According to SevenNet-0 (machine-learned potential), Ca3In2P4 (Pnnm) (remark: without LO-TO splitting) has a highest phonon wavenumber at q = 0 (without LO–TO splitting) of 290 cm⁻¹.
According to SevenNet-0 (machine-learned potential), monoclinic In4AlP4Bi (Cm, no. 8) (remark: without LO-TO splitting) has a highest phonon wavenumber at q = 0 (without LO–TO splitting) of 397 cm⁻¹.
According to PET-OMat-S (machine-learned potential), monoclinic Ga4Al4N7As (Pm, no. 6) (remark: without LO-TO splitting) has a highest phonon wavenumber at q = 0 (without LO–TO splitting) of 755 cm⁻¹.
At the SevenNet-l3i5 (machine-learned potential) level, monoclinic NiCdZn2O4 (Cm, no. 8) (remark: without LO-TO splitting) shows a highest phonon wavenumber at q = 0 (without LO–TO splitting) of 484 cm⁻¹.
At the PBE level, GaAlP2 (P3m1) (remark: without LO-TO splitting) shows a highest phonon wavenumber at q = 0 (without LO–TO splitting) of 425 cm⁻¹.
According to r²SCAN, D022 VAl3 (I4/mmm) (+3.6% biaxial strain in the (001) plane, other dimensions held) (remark: without LO-TO splitting) has a highest phonon wavenumber at q = 0 (without LO–TO splitting) of 345 cm⁻¹.
According to rigid-ion Morse (force field), rutile (titanium(IV) oxide) (+1.8% shear strain between [110] and [001]) (remark: without LO-TO splitting) has a highest phonon wavenumber at q = 0 (without LO–TO splitting) of 883 cm⁻¹. In experiments on unstrained TiO2 (rutile, P42/mnm), the highest zone-centre phonon is 24.78 THz, or 826.6 cm⁻¹ (B2g mode, Raman scattering).
According to PET-MAD-S 1.6 (machine-learned potential), orthorhombic HfZrTi2O8 (Cmm2, no. 35) (remark: without LO-TO splitting) has a highest phonon wavenumber at q = 0 (without LO–TO splitting) of 796 cm⁻¹.
According to PBE+D3(BJ), TiS2 (P-3m1) (remark: without LO-TO splitting) has a highest phonon wavenumber at q = 0 (without LO–TO splitting) of 384 cm⁻¹.
At the LDA level, NaCl-type barium monotelluride (remark: without LO-TO splitting) shows a highest phonon wavenumber at q = 0 (without LO–TO splitting) of 100 cm⁻¹.
According to r²SCAN, orthorhombic TaWAs2 (Pmm2, no. 25) (remark: without LO-TO splitting) has a highest phonon wavenumber at q = 0 (without LO–TO splitting) of 273 cm⁻¹.
According to PBE, rhombohedral magnesium metasilicate (MgSiO3) (R3c, no. 161) (+1.5% uniaxial strain along [0001]) (remark: without LO-TO splitting) has a highest phonon wavenumber at q = 0 (without LO–TO splitting) of 797 cm⁻¹. In experiments on unstrained MgSiO3 (R-3), the highest zone-centre phonon is 802 cm⁻¹ (powder, 293 K, Raman spectroscopy).